formula & symmetry & system & theory & remark & calculated electronic band gap [eV] & expt. \\
\hline
orthorhombic LaYAl2O6 & Imm2, no. 44 & +0.5% biaxial strain parallel to (001) & HSE06@PBE & - & 6.09 & - \\
rhombohedral CuScO2 & R-3m, no. 166 & with the lattice vectors of CuInO2 & GW (G0W0@PBE) & - & 3.43 & unstrained CuScO2 (3-layer polytype, R-3m): optical gap 3.88 eV (powder, UV-vis absorption spectra) \\
Ni3Zn3Ge2 & Pmm2 & +3.38% shear strain between [001] and [010] & DFT-PBEsol & - & 0.00 & - \\
TlF & Pm-3m & - & WC & - & 0.85 & - \\
orthorhombic SnSi3Ge4 & Amm2, no. 38 & - & DFT-PBEsol & - & 0.00 & - \\
TiSiO4 & F-43m & - & GW (G0W0@PBE) & - & 7.12 & - \\
hexagonal Mg2AsTe2 & P6_3/mmc, no. 194 & under 3 GPa pressure & DFT-PBE & - & 0.00 & - \\
monoclinic YIn2Cu3O6 & C2/m, no. 12 & under uniaxial strain of +1.2% in the [001] direction & DFT-PBEsol & - & 1.05 & - \\
bixbyite In2O3 & Ia-3 & -2% biaxial strain in the (001) plane & DFT (r2SCAN) & - & 1.69 & unstrained In2O3 (cubic, Ia-3): band gap 2.6 eV (indirect, forbidden) \\
orthorhombic HfVO4 & Cmmm, no. 65 & uniaxial [100] strain of +1.6%, laterally clamped & r2SCAN+rVV10 & doubtful: the gap is so narrow that the bands may be crossed or inverted & 0.12 & - \\
tetragonal Ag5FCl4 & I4/mmm, no. 139 & - & optB88-vdW & - & 0.32 & - \\
orthorhombic Li4TeSeO8 & Amm2, no. 38 & -3% biaxial strain parallel to (001) & SCAN & - & 2.86 & - \\
hexagonal In2GaAlO6 & P-6m2, no. 187 & under uniaxial strain of +1% in the [0001] direction & HSE06@PBE & - & 3.17 & - \\
MgZnO2 & P-4m2 & - & GW (G0W0@PBE) & - & 3.59 & Mg0.5Zn0.5O (alloy): band gap 4.5 eV (film, metastable solid solution) \\
rhombohedral Zn2SnGeO6 & R3, no. 146 & - & HSE06@PBE & - & 3.87 & - \\
h-BN & P63/mmc & +2.4% biaxial strain in the (0001) plane, other dimensions held & PBE0@PBE & - & 5.30 & unstrained BN (hexagonal, P63/mmc): band gap 6.4 eV (approximate) \\
quartz (SiO2) & P3_221, no. 154 & -3% biaxial strain parallel to (0001) & RPBE & - & 5.78 & unstrained SiO2 (α-quartz, P3121): band gap 8.9 eV \\
NbW4 & C2/m & - & DFT-PBE & - & 0.00 & - \\
MgCdSSe & R3m & - & GLLB-SC & - & 3.23 & - \\
SbI3 & - & freestanding sheet & hybrid DFT (HSE06) & - & 2.82 & - \\
hexagonal Al2SeS & P-6m2, no. 187 & under 1 GPa pressure & DFT (LDA) & - & 0.97 & - \\
monoclinic GaB2N2P & Cm, no. 8 & under 10 GPa pressure & HSE06@PBE & - & 1.76 & - \\
Hg2STe & P-4m2 & - & HSE06+D3(BJ) & - & 0.00 & - \\
PdAu & R-3m & +2.25% biaxial strain in the (10-10) plane & DFT-PBEsol & - & 0.00 & - \\